compound, space group, system, method, remark, volume [Å³ per atom], expt.
NbRuFeIn, "F-43m, cubic", -, vdW-DF3-opt2, -, 15.0, -
BaMn2In2, "I4/mmm, tetragonal", -, vdW-DF-cx, -, 25.0, -
ordered Ta0.5Nb0.5RuCu2, "Pmm2, orthorhombic", -1% uniaxial strain parallel to [001], PET-OMAD-S (machine-learned potential), -, 13.4, -
SnTiVN4, Cmc21, -, GFN1-xTB (tight binding), doubtful: it relaxed to a cell whose proportions differ from the given one's by over 8%, 8.1, -
Li3AgLu4Se8, "P-3m1, trigonal", -, PET-OMat-S (machine-learned potential), -, 22.9, -
dipotassium hexafluororhenate, "P-3m1, trigonal", -, PBEsol, -, 14.9, volume 15.34 Å³/atom (diffraction)
MgZn6Se5Te2, "R3m, rhombohedral", +0.8% (0001) biaxial strain, PBEsol, -, 24.8, -
MnCoP, "P-62m, hexagonal", -, HSE06, doubtful, 12.1, MnCoP (Pnma): volume 11.64 Å³/atom (diffraction)
AlGeNO2, Imma, -, TM, -, 9.4, -
hcp elemental cadmium, "P6_3/mmc, hexagonal", under 3 GPa pressure, rSCAN, "doubtful: the k-mesh, or the interpolation on it, may be too coarse", 20.5, Cd (P63/mmc) at ambient pressure: volume 21.59 Å³/atom (diffraction)
In3Ga4SbAs6, "R3m, rhombohedral", -, r2SCAN, -, 26.1, -
KBaP, "F-43m, cubic", -, LAK, -, 37.5, -
Ir6Pt, "C2/m, monoclinic", -, HSE06, -, 14.1, -
ferroelectric lithium metatantalate, -, -, HSE06, -, 10.5, volume 10.56 Å³/atom (diffraction)
wurtzite-stannite Ag2HgGeS4, -, -, HSE06, -, 23.3, -
WNb2Mo4, R3m, -, PBEsol, -, 16.4, -
In2GaAlAs4, P3m1, -, GFN1-xTB (tight binding), -, 24.6, -
Al2InGaSe2S2, Cm, Cm order with 67% unlike pairs, r2SCAN+D3(BJ), -, 24.5, -
K2TaAlO6, "Fm-3m, cubic", -1.5% uniaxial strain parallel to [001], PET-OMat-S (machine-learned potential), -, 12.3, -
YPtSiGe, "C2/m, monoclinic", -, MACE-MPA-0 (machine-learned potential), -, 19.3, -
barium orthovanadate, "R-3m, rhombohedral", -, HSE06, -, 15.9, volume 15.70 Å³/atom (diffraction)
Cd3Hg3Se5Te, "P3m1, trigonal", -, LDA, -, 29.2, -
NaInBiH, "P6_3mc, hexagonal", -, PET-MAD-S 1.6 (machine-learned potential), -, 25.8, -
Ta5Ag3, "C2/m, monoclinic", +1.6% (010) biaxial strain, EAM (force field), -, 18.5, -
Cs2LiGaF6, "Fm-3m, cubic", -, PBEsol, -, 15.3, Cs2LiGaF6 (P-3m1): volume 17.20 Å³/atom (diffraction)
Pb5CdSeTe5, P3m1, -1.6% biaxial strain in the (0001) plane, PET-OMAD-S (machine-learned potential), -, 31.0, -
Ga2Al5P7, "R3m, rhombohedral", -, r2SCAN, -, 20.4, -
delta-titanium(II) hydride, "Fm-3m, cubic", -, LAK, -, 7.3, volume 7.25 Å³/atom (diffraction)
PbZn4S5, I-4m2, -, PET-OMat-S (machine-learned potential), -, 22.8, -
CrRh5, P4/mmm, -2.4% uniaxial strain along [100], PET-OMat-S (machine-learned potential), -, 13.5, -
Ba2SrRuS6, R-3, -, MACE-MPA-0 (machine-learned potential), -, 26.4, -
Sr4Bi2Se, "I4/mmm, tetragonal", -, r2SCAN0, -, 39.8, -